DFT results

DFT (LDA) gives Au2S4W [I-42m] a bulk elastic modulus of 42 GPa.
DFT-HSE06 gives Ba2FLaO3 [P4/nmm] a calculated VBM–CBM gap of 3.92 eV.
r2SCAN+rVV10 gives CuF2O2Sr2 [I4/mmm] a calculated VBM–CBM gap of 0.00 eV.
DFT-PBEsol predicts that Ba4N2FI [R-3m] (on the lattice of Ba4N2FBr) has a calculated lowest direct band-gap energy E_dir of 0.780 eV.
DFT (LDA) predicts that CdH2O2 [Cm] ((001) in-plane biaxial strain of +3%) has an average electronic part of the relative permittivity of 3.565 and a long-wavelength refractive index n∞ averaged over polarisation directions of 1.888. Experiment gives unstrained CdH2O2 (P-3m1) a refractive index of 1.7 (at 589 nm, least principal value).
PET-OMat-S (machine-learned potential) predicts that In4MgPd2Sr [Immm] has a formation enthalpy of -0.51 eV atom⁻¹.
PET-OMat-S (machine-learned potential) gives CdMgSb4Si2 [I-4] a formation enthalpy of 0.03 eV atom⁻¹.
DFT-r2SCAN predicts that AlLi2S2Se2Tl [C2] has a lowest zone-center optical phonon frequency (negative if imaginary) of 66.67 cm^-1.
r2SCAN+D3(BJ) gives O4SbSc [P21/c] an ε(0) of 14.8.
DFT-PBEsol gives BeHg2MgTe4 [I-4] a directionally averaged hole effective mass (harmonic mean) of 0.196 m₀, a Hill-averaged shear modulus GH of 17.23 GPa, an E_VRH of 45.73 GPa, a c11 of 57.80 GPa and a c12 of 36.62 GPa.
HSEsol+SOC predicts that hafnium germanate [I41/a] has a calculated lowest direct band-gap energy E_dir of 6.253 eV.
EAM (force field) predicts that TiCuAl5 [P4/mmm] (remark: doubtful: it relaxed to a cell whose proportions differ from the given one's by over 8%) has a Hill-averaged shear modulus GH of 18.44 GPa, an E_VRH of 51.15 GPa, a c11 of 98.14 GPa, a c12 of 66.81 GPa, a c13 of 66.17 GPa and a c33 of 86.25 GPa.
rMS-RPBEl gives NbPd2 [I4/mmm] a formation enthalpy of -0.43 eV atom⁻¹.
DFT-r2SCAN predicts that Ga2Al2BAs5 [R3m] has an electron effective mass m* of 0.10 m₀.
HISS predicts that MoRh2W [Pmmm] has a density of states within about 0.2 eV of the Fermi energy of 0.357 states/eV per atom, a Hill-averaged shear modulus GH of 184.6 GPa, an E_VRH of 467.8 GPa, a Poisson's ratio (Hill) of 0.267, a speed of sound (longitudinal, polycrystalline) of 6.402 km s⁻¹ and an aggregate shear-wave velocity VS of 3.608 km s⁻¹.
DFT-PBEsol gives NbVW2 [Fm-3m] a bulk elastic modulus of 255 GPa.
MACE-MPA-0 (machine-learned potential) gives AlCa2Sn3 [Cm] a Hill-averaged shear modulus GH of 13.07 GPa, an E_VRH of 35.48 GPa, a Poisson's ratio (Hill) of 0.358, a speed of sound (longitudinal, polycrystalline) of 3.557 km s⁻¹, an aggregate shear-wave velocity VS of 1.674 km s⁻¹ and a θD from elastic constants of 185.8 K.
DFT-PBEsol predicts that Ti2VCN2 [I4/mmm] has a density of states within about 0.2 eV of the Fermi energy of 0.401 states/eV per atom, a Hill-averaged shear modulus GH of 202.5 GPa, an E_VRH of 496.5 GPa, a c11 of 596.9 GPa, a c12 of 228.2 GPa and a c13 of 124.0 GPa.
PBEsol0 predicts that orthorhombic tridymite (silicon(IV) oxide) [C2221] (-3% axial strain along [001] at fixed cross-section) has a calculated VBM–CBM gap of 8.22 eV. As measured, unstrained SiO2 (hexagonal, P3121) has a band gap of 8.9 eV (direct).
HSE03 gives HfNb3S6 [R-3] a calculated VBM–CBM gap of 0.94 eV.
DFT-HSE06 predicts that Bi2GeTe4 [R-3m] (+1.5% axial strain along [1-100] at fixed cross-section) has a calculated VBM–CBM gap of 1.03 eV. In the lab, unstrained Bi2GeTe4 (R-3m) shows a band gap of 0.2 eV.
optB88-vdW predicts that AuLa2PtZn4 [Amm2] has a formation enthalpy of -0.65 eV atom⁻¹.
RPA@r2SCAN predicts that fluorite-type platinum dialuminide [Fm-3m] has a formation enthalpy of -0.90 eV atom⁻¹. In the lab, PtAl2 (Fm-3m) shows a formation enthalpy of -252 kJ/mol (quoted from the de Boer and Pretorius compilations).
PET-OMat-S (machine-learned potential) predicts that AgF [P63/mmc] (-2.4% biaxial strain in the (0001) plane) has a lowest zone-center optical phonon frequency (negative if imaginary) of 47.19 cm^-1.